formula  symmetry  system  functional  result  experiment
BeWO4  F-43m  -  DFT (PBEsol)  E_f -2.4 eV/atom  -
(120) perovskite lanthanum indium oxide surface  -  -  r²SCAN+rVV10  surface formation energy 1.5 J m-2  -
BaBeSi  P63/mmc  compare: mixture  BEEF-vdW against the same mixture  BEEF-vdW energy relative to the mixture of competing phases 131 meV/atom  -
niobium dioxide bromide  P21/m  -  r²SCAN+rVV10  V/N 17 Å3/atom  -
(100) AlC3N3 surface  Fm-3m  -  r²SCAN+rVV10  E_vac − E_VBM 8.1 eV  -
(101) beta-dimolybdenum nitride surface  -  -  r²SCAN+rVV10  surface formation energy 2.7 J m-2  -
HO–Si(CH2)–O–Si–CCH dimers  -  -  DFT (PBE)  destabilization energy from strain and crowding 1.12 eV per dimer  -
iridium with successive overlayers of Co4, Cu1 and Ag1 (strain −1.5%)  -  -  spin-polarised PBEsol  WF 4.64 eV; capping-layer work of separation W_sep 3.79 J m-2  -
Mg4PrLa  F-43m  -  DFT (r2SCAN)  crystal density 3.75 g/cm³; energy relative to the most stable decomposition products 2 meV/atom; density of states at the Fermi energy 0.81 per eV per atom  -
CdSb2O4  C2/m  -  DFT (r2SCAN)  crystal density 6.00 g/cm³; energy relative to the most stable decomposition products 3 meV/atom; cohesion energy 3.88 eV/atom  -
Rb5TeCl3  P4/nmm  -  hybrid DFT (HSE06)  computed smallest direct gap 3.01 eV  -
PbBa2B6O12  R-3  -  r²SCAN+rVV10  V/N 13 Å3/atom  -
Cu2O with 10^19.85 sodium dopant atoms per cubic centimetre, synthesized at 1100 °C with the anion share set to 1  -  -  VASP (PBEsol)  acceptor ionization energy E_A 0.145 eV  -
AlRu2Y2  Immm  -  DFT (r2SCAN)  energy relative to the most stable decomposition products -9 meV/atom; density of states at the Fermi energy 0.71 per eV per atom  -
Li2BaGeSe4  I-42m  -  hybrid DFT (HSE06)  computed E_gap 2.3 eV  band gap 2.4 eV (powder)
Al2CdSe2S2  C2  -  DFT (PBEsol)  crystal density 3.90 g/cm³  -